We ran PBEsol+D3 on Ga2AlSb3 (gallium aluminum antimonide) (I-4m2) (ε_[100] = +3.6%, uniaxial) and found that its computed band-gap energy is 0.17 eV.

We ran r2SCAN on RbLiBr2 (rubidium lithium bromide) (Immm) (ε_[100] = -0.75%, uniaxial) and found that its strain energy is 0.132 meV atom⁻¹ and its uniaxial tensile stress (negative in compression) is -0.179 GPa.

We ran r2SCAN on MgAgInSn (P3m1) and found that its (ρλ)_ab is 16.88 10⁻¹⁶ Ω m² and its ρ_0 × λ (∥ c) is 18.64 10⁻¹⁶ Ω m².

We ran HISS+SOC on Ga3P2Sb (P3m1) and found that its computed band-gap energy is 0.55 eV. In the lab, Ga3P2Sb (alloy, F-43m) shows a band gap of 1.7 eV (film, spectroscopic ellipsometry).

We ran r2SCAN on Cu2AgAl3S6 (C2) and found that its effective mass of electrons is 0.25 m0.

We ran PBEsol on Ta2WVC4 (tantalum tungsten vanadium carbide) (Pmm2) (remark: without LO-TO splitting) and found that its highest Γ-point phonon frequency is 732 cm^-1.

We ran PET-OMAD-S (machine-learned potential) on TiMoC (titanium molybdenum carbide) (Cm) (remark: without LO-TO splitting) and found that its highest Γ-point phonon frequency is 703 cm^-1.

We ran r2SCAN on AuCu intermetallic (I4_1/amd) and found that its basal-plane ρ_e-ph at 300 K is 3.508 μΩ-cm, its phonon-limited resistivity along the c axis at 300 K is 2.834 μΩ-cm, its electron-phonon interaction constant lambda is 0.192 and its electronic mean free path ℓ at 300 K is 27.47 nm. In experiments on AuCu (Fm-3m), the resistivity is 14 μΩ cm (atomically disordered).

We ran PBEsol on KIO3 (Pmn21) and found that its lowest zone-centre optic mode frequency (negative when imaginary) is -64.64 cm^-1.

We ran PBEsol on beta-Ga2Se3 (Cc) (under biaxial strain of +1.5% in the (010) plane) (remark: doubtful) and found that its static relative permittivity is 12.4.

When MgCu2SiSe4 (Pmn21) (+1.2% uniaxial strain along [010]) is calculated with PBEsol, the strain energy is 0.620 meV atom⁻¹ and the uniaxial tensile stress (negative in compression) is 0.771 GPa.

We ran r2SCAN on TiAg2Au intermetallic (Fmmm) and found that its average bond length from Ag to its 12 closest atoms is 2.897 Å.